Simulation summary

We ran SevenNet-l3i5 (machine-learned potential) on TaW5 [Cmmm] (-3.6% uniaxial strain along [001], other dimensions held) and found that its softest optical mode frequency at q = 0 (negative if unstable) is 117.5 cm^-1.
We ran AM05 on CsZnInF6 [P312] and found that its cell volume per atom is 19.5 Å³ per atom.
We ran r2SCAN meta-GGA on monoclinic Pt-In compound Pt<sub>5</sub>In [C2/m, monoclinic] and found that its density of states N(E) averaged over approximately E<sub>F</sub> ± 0.4 eV is 0.855 states/eV per atom.
We ran PET-OMAD-S (machine-learned potential) on InAl3AsBi3 [R3m] and found that its elastic stiffness coefficient c<sub>44</sub> is 16.16 GPa, its ν (Hill average) is 0.313, its longitudinal wave velocity of the polycrystalline aggregate is 3.344 km s⁻¹, its isotropic aggregate V<sub>S</sub> is 1.745 km s⁻¹ and its Debye temperature from elastic constants is 185.4 K.
We ran DFT (PBEsol) on monoclinic Ca1 La1 O6 Ta1 Zn1 [Cm, monoclinic] and found that its Debye temperature from elastic constants is 405.1 K.
When orthorhombic Be1 Se1 Te1 Zn1 [Pmm2, orthorhombic] is calculated with DFT (PBEsol) (remark: without LO-TO splitting), the top zone-centre optical mode is 489 cm^-1.
We ran PET-OMAD-S (machine-learned potential) on orthorhombic ordered AlP<sub>0.8</sub>Sb<sub>0.2</sub> [Imm2, orthorhombic] (in the Ga<sub>5</sub>P<sub>4</sub>Sb lattice) and found that its softest optical mode frequency at q = 0 (negative if unstable) is 67.70 cm^-1.
We ran DFT (PBEsol) on In5P4Sb [Imm2] (-2.4% biaxial strain in the (100) plane) and found that its cell volume per atom is 26.2 Å³ per atom.
When KCs2P [Fm-3m] is calculated with HSE06 hybrid DFT, the cell volume per atom is 39.3 Å³ per atom.
When monoclinic Bi1 Ge2 Sb1 Se5 [Cm, monoclinic] (+1% axial strain in the [100] direction) is calculated with HSE06 hybrid DFT, the calculated min. direct gap is 0.596 eV, the E(ε) − E(0) is 0.371 meV atom⁻¹ and the axial stress under uniaxial loading (tensile positive) is 0.476 GPa.
We ran DFT (PBEsol) on ilmenite-type NiTiO<sub>3</sub> (+1.5% axial strain in the [1-100] direction) (remark: not the ground state) and found that its cell volume per atom is 9.8 Å³ per atom. In experiments on unstrained NiTiO3 (R-3), the volume is 10.11 Å³/atom (diffraction).
When monoclinic lithium lutetium ruthenium oxide LiLu<sub>2</sub>RuO<sub>6</sub> [P2<sub>1</sub>/c, monoclinic] (-2.4% axial strain in the [010] direction) is calculated with HSE06 hybrid DFT, the a-axis lattice constant is 5.222 Å, the cell length b is 5.436 Å, the lattice parameter c is 9.177 Å, the mass density is 8.412 g/cm3, the average nearest-neighbor distance is 1.992 Å and the shortest Lu–neighbor distance in the first coordination shell is 2.181 Å.
We ran HISS on monoclinic Pt2 S3 Ta1 Te3 [Cm, monoclinic] and found that its calculated electronic band gap is 0.00 eV.
When LaY3Ag2 [P4/mmm] is calculated with r2SCAN meta-GGA, the ΔH<sub>f</sub> is -0.21 eV atom⁻¹.
When tetragonal zirconium indium silicide ZrInSi<sub>2</sub> [P4/mmm, tetragonal] (in the ZrInAl<sub>2</sub> lattice) is calculated with HSE06 hybrid DFT, the density of states N(E) averaged over approximately E<sub>F</sub> ± 0.2 eV is 0.484 states/eV per atom.
When hexagonal titanium germanide TiGe [P-6m2, hexagonal] is calculated with HISS, the cell volume per atom is 21.8 Å³ per atom.
When Ba2SrIn2 [P-3m1] is calculated with DFT (PBEsol), the cell volume per atom is 40.6 Å³ per atom.
When trigonal Cd6 S3 Se2 Te1 [P31m, trigonal] is calculated with Stillinger-Weber (force field), the G<sub>Hill</sub> is 33.02 GPa, the Hill-averaged Young's modulus is 82.57 GPa, the elastic stiffness coefficient c<sub>11</sub> is 101.0 GPa, the elastic stiffness coefficient c<sub>12</sub> is 34.42 GPa, the elastic stiffness coefficient c<sub>13</sub> is 29.98 GPa and the elastic stiffness coefficient c<sub>33</sub> is 105.4 GPa.
When chalcopyrite CuAlTe<sub>2</sub> is calculated with PET-OMat-S (machine-learned potential), the mean phonon thermal conductivity κ<sub>ph</sub> at a temperature of 300 K is 6.773 W m⁻¹ K⁻¹, the lattice thermal conductivity perpendicular to the c axis at 300 K is 6.809 W m⁻¹ K⁻¹, the κ<sub>L</sub>,c(300 K) is 6.702 W m⁻¹ K⁻¹ and the Tr(κ<sub>L</sub>)/3 at 300 K with zero isotopic mass variance is 6.887 W m⁻¹ K⁻¹. Experimentally, CuAlTe2 (I-42d) has a thermal conductivity of 0.032 W/(cm K) (chalcopyrite).
We ran r2SCAN meta-GGA on CuGaSSe [I212121] (remark: without LO-TO splitting) and found that its top zone-centre optical mode is 333 cm^-1.
We ran HSE06 hybrid DFT on cubic calcium gallium oxide Ca<sub>3</sub>GaO [Pm-3m, cubic] (-1.6% isotropic strain within the (001) plane) and found that its calculated electronic band gap is 0.00 eV.
When tetragonal C1 Ca1 N1 Pt1 [P4/nmm, tetragonal] is calculated with MACE-MPA-0 (machine-learned potential), the softest optical mode frequency at q = 0 (negative if unstable) is -41.29 cm^-1.
When cubic Zr-Ir-Li-Al compound ZrIrLiAl [F-43m, cubic] is calculated with mBEEF, the density of states N(E) averaged over approximately E<sub>F</sub> ± 0.2 eV is 0.925 states/eV per atom and the average Fermi velocity is 2.519 10⁵ m/s.
When NaIn2Cl3 [Immm] is calculated with r2SCAN+rVV10, the m<sub>e</sub>* is 0.39 m_e.